Computed values

Calculations on InGa2Al2As5 in Cm (-1% uniaxial strain along [010]) with DFT-PBEsol yield a V/N of 24 Å^3/atom.
Calculations on V2O5 (vanadium oxide) in I4/mmm with DFT (LDA) yield a V/N of 15 Å^3/atom. In experiments on V2O5 (Pmmn), the volume is 12.65 Å³/atom (diffraction).
Calculations on Cd3Pr in R-3m (-1% biaxial strain in the (0001) plane) with DFT-PBE yield a V/N of 25 Å^3/atom.
With DFT (LDA), we obtain for PtAl4 intermetallic in C2/m (under 10 GPa pressure) a V/N of 14 Å^3/atom.
Calculations on KBiTiO4 in P4/nmm with AM05 yield a V/N of 14 Å^3/atom.
With vdW-DF-cx, we obtain for alpha-quartz SiO2 (+1.2% isotropic strain within the (10-10) plane) a V/N of 12 Å^3/atom. As measured, unstrained SiO2 (P3121) has a volume of 12.58 Å³/atom (diffraction).
With GFN1-xTB (tight binding), we obtain for ordered W0.5Mo0.5Se2 in P-6m2 (+4.5% isotropic strain within the (0001) plane) a V/N of 21 Å^3/atom.
With Tersoff (force field), we obtain for Ge4Si in Imma (-1.5% biaxial strain in the (001) plane) a V/N of 22 Å^3/atom.
Calculations on TiTaO4 (titanium tantalum oxide) in Cmmm (under 5 GPa pressure) with SevenNet-l3i5 (machine-learned potential) yield a V/N of 11 Å^3/atom.
With MACE-MPA-0 (machine-learned potential), we obtain for Rh2Ni intermetallic in P-3m1 a V/N of 13 Å^3/atom.
Calculations on HfNb3N4 in Pmm2 with DFT-PBEsol yield a V/N of 11 Å^3/atom.
With DFT-PBEsol, we obtain for Hf2SnO6 (hafnium tin oxide) in P-3m1 (under 5 GPa pressure) a V/N of 10 Å^3/atom.